When Y2FeC2 [C2/m, no. 12] is calculated with v2-sregTM, the net magnetization is 0.18 μ_B/atom.
When the Zn_{Hg} defect (site 1 of 3) in Hg5O4Br2 [Ibam, no. 72] (1 in 20) is calculated with DFT (LDA), the theoretical largest eigenvalue gap in the neighborhood of the Fermi level is 0.245 eV and the theoretical energy separation between the highest filled and lowest empty states is 0.245 eV.
We ran DFT-PBEsol on Hf3ZrFe4Cu2 [P1, no. 1] and found that its formation energy per atom is -0.14 eV atom⁻¹.
When the (001) surface of ZrAu [P4/nmm] (12.6 Å film) is calculated with DFT-HSE06 (remark: doubtful: it includes the strain energy of another functional's geometry), the surface energy γ is 2.33 J/m².
When the neutral Cu_{S} defect in Cu2ZnGeS2Se2 [Fmm2, no. 42] (40-atom cell) is calculated with DD-RSH-CAM, the theoretical largest eigenvalue gap in the neighborhood of the Fermi level is 0.670 eV, the theoretical energy separation between the highest filled and lowest empty states is 0.670 eV, the net spin magnetization integrated over the cell is 1 μB and the maximum site-projected spin moment is 0.111 μB. When Cu2ZnGeS2Se2 (alloy, I-4) is measured, the band gap is 1.69 eV (film, external quantum efficiency edge).
We ran r²SCAN+SOC on a (10-11)-oriented Au3In3Sn surface [R-3, no. 148] (13.1 Å film) and found that its workfunction is 4.26 eV.
We ran DFT-PBEsol on MnCoGe [Cmcm, no. 63] and found that its average volume per atom is 11.7 Å3/atom.
When the (100) facet of AmOCl (americium(III) oxychloride) [P4/nmm, no. 129] (9.9 Å film) is calculated with DFT-HSE06 (remark: doubtful), the theoretical bandgap energy is 2.21 eV.
We ran GAM on the Ga_{B} defect (8-fold site) in Mn3AlB4 [Pmmm, no. 47] (1 in 16) and found that its density of states within about 0.4 eV of the Fermi energy is 0.548 states/eV per atom, its spin polarisation of the electronic states near the Fermi level is 9.64 %, its net spin magnetization integrated over the cell is 17.99 μB and its maximum site-projected spin moment is 2.082 μB.
We ran OFR2 on NbMo2 [Fd-3m, no. 227] and found that its formation energy per atom is 0.10 eV atom⁻¹.
When a (100)-oriented Au4Ag5 surface [I4/mmm, no. 139] (8.6 Å film) is calculated with mBEEF (remark: doubtful: it includes the strain energy of another functional's geometry), the surface energy γ is 0.87 J/m².
When a (110) film of RhCo (about 9 Å thick ({100} on the underlying cubic axes), with Nb for the outermost Co) is calculated with DFT-HSE06, the density of states within about 0.2 eV of the Fermi energy is 0.478 states/eV per atom, the spin polarisation of the electronic states near the Fermi level is -5.60 % and the maximum site-projected spin moment is 2.290 μB.
When Ta3W5 [Im-3m] is calculated with DFT-HSE06, the density of states within about 0.4 eV of the Fermi energy is 0.472 states/eV per atom.
We ran OFR2 on TiVO3 [R3c, no. 161] (remark: not the ground state) and found that its net magnetization is 0.60 μ_B/atom.
When spinel GeCu2O4 is calculated with r²SCAN+rVV10 (remark: not the ground state), the maximum site-projected spin moment is 0.696 μB. As measured, it has an ordered moment of 0.89 μB (for Cu, roughly, at 2 K, by neutron diffraction, on a powder).
When the Se_{Te} defect (site 3 of 3) in Sc5SiTe5 [P-1, no. 2] (1 in 15) is calculated with SCAN+rVV10 (remark: doubtful: it includes the strain energy of another functional's geometry), the ΔE_sub is -0.85 eV.